| Formula | Symmetry | Case | Method | Remark | Result | observed |
|---|---|---|---|---|---|---|
| fluorite-type silicon(IV) oxide | #225 | - | PBEsol | - | formation energy per atom -1.76 eV atom⁻¹ | SiO2 (P3221): formation enthalpy = -910.6 kJ/mol (298.15 K, CODATA key value) |
| rhombohedral MgCdSe2 (magnesium cadmium selenide) | #160 | at 4.5 GPa | GLLB-SC | - | electron effective mass m* 0.17 m_0 | - |
| monoclinic ZrHfSrBaO6 | #10 | at 2 GPa | r2SCAN | - | computed min. direct gap 4.118 eV | - |
| sulvanite-type copper tantalum sulfide | - | - | PBEsol | - | wavenumber of the lowest-lying optical phonon at the Brillouin zone centre (negative if imaginary) 90.30 cm⁻¹; average ε_∞ 6.393; directionally averaged long-wavelength refractive index 2.528; birefringence Δn (n_e − n_o) 0.000 | Cu3TaS4 (P-43m): refractive index = 2.19 (film, at 852 nm, optical interference fringes) |
| Cs2SnI6 | Fm-3m | - | PET-MAD-S 1.6+D3(BJ) (machine-learned potential) | - | wavenumber of the lowest-lying optical phonon at the Brillouin zone centre (negative if imaginary) 11.96 cm⁻¹ | - |
| trigonal intermetallic CoNi2Fe3 | #156 | - | PBEsol | - | DOS within ~0.2 eV of E_F 0.870 states/eV per atom; DOS spin polarization near E_F -57.95 %; maximum local spin moment 2.613 μ_B | - |
| γ-TeO2 | P212121 | - | LAK | - | computed band gap 3.41 eV | TeO2 (amorphous): optical gap = 3.37 eV |
| RuCoSi2 | P21 | -4.5% biaxial strain in the (001) plane, other dimensions held | PET-OMat-S (machine-learned potential) | - | E_strain 85.34 meV atom⁻¹; average in-plane normal stress (+ tensile, − compressive) -28.60 GPa | - |
| trigonal Zn2Cd2Se2TeS | #143 | - | PBEsol | - | energy difference ΔE with respect to the P3m1 ordered configuration -19.63 meV atom⁻¹; reciprocal of the direction-averaged inverse hole effective mass 0.234 m_0 | - |
| LiNbO3-type lithium metatantalate | - | (0001) in-plane biaxial strain of +1.2% | PET-OMat-S (machine-learned potential) | - | E_strain 2.040 meV atom⁻¹; average in-plane normal stress (+ tensile, − compressive) 2.476 GPa | - |
| rhombohedral Sr3Bi2O8 (strontium bismuth oxide) | #166 | using the Sr3V2O8 cell parameters | PBEsol | - | computed min. direct gap 1.244 eV | - |
| monoclinic NbTi3O8 (niobium titanium oxide) | #10 | - | revPBE | - | cell volume per atom 11.2 Å^3/atom | - |
| monoclinic SnSi2O6 | #5 | - | PBEsol | doubtful | reciprocal of the direction-averaged inverse hole effective mass 3.073 m_0 | - |
| hexagonal bismuth(III) bromide | #182 | - | rev-vdW-DF2 | - | computed min. direct gap 2.214 eV | - |
| orthorhombic Ni2GeTi | #59 | - | PBE | - | formation energy per atom -0.51 eV atom⁻¹ | - |
| rocksalt hafnium(IV) carbide | - | (001) in-plane biaxial strain of +1% | PBEsol | - | density ρ 12.75 g cm⁻³; average nearest-neighbor distance 2.293 Å; minimum first-shell coordination distance d_min of C 2.293 Å; maximum first-shell bond length around carbon 2.326 Å; perpendicular strain ε_⊥ along the (001) normal -0.401 % | unstrained HfC (fcc, Fm-3m): density = 12.76 g/cm³ |
| Ti2NF2I | Pmmm | - | SevenNet-0 (machine-learned potential) | - | bulk modulus 102 GPa | - |
| rhombohedral Si7C6Ge | #160 | at 1 GPa | LDA | - | cell volume per atom 11.6 Å^3/atom | - |
| Ti4HfCN4 | R3m | - | PET-MAD-S 1.6 (machine-learned potential) | - | wavenumber of the lowest-lying optical phonon at the Brillouin zone centre (negative if imaginary) 106.2 cm⁻¹ | - |
| CdCl2-type nickelous chloride | - | -4.5% biaxial strain parallel to (0001), zero out-of-plane strain | PBE+D3(BJ) | - | maximum local spin moment 1.421 μ_B; E_strain 35.88 meV atom⁻¹; average in-plane normal stress (+ tensile, − compressive) -6.830 GPa | unstrained NiCl2 (CdCl2 type, R-3m): ordered moment = 2.11 μB (for Ni) |
| cubic intermetallic FePtMn2 | #216 | - | MACE-MPA-0 (machine-learned potential) | - | cell volume per atom 13.7 Å^3/atom | - |
| rhombohedral PtRbCsCl3Br3 | #160 | - | PET-MAD-S 1.6 (machine-learned potential) | - | C44 5.93 GPa | - |
| orthorhombic PtPdGe2 (platinum palladium germanide) | #26 | - | PBEsol | - | cell volume per atom 16.0 Å^3/atom | - |
| zincblende cadmium monoxide | - | - | MACE-MPA-0+D3(BJ) (machine-learned potential) | - | bulk modulus 94 GPa | CdO (Fm-3m): bulk modulus = 140 GPa |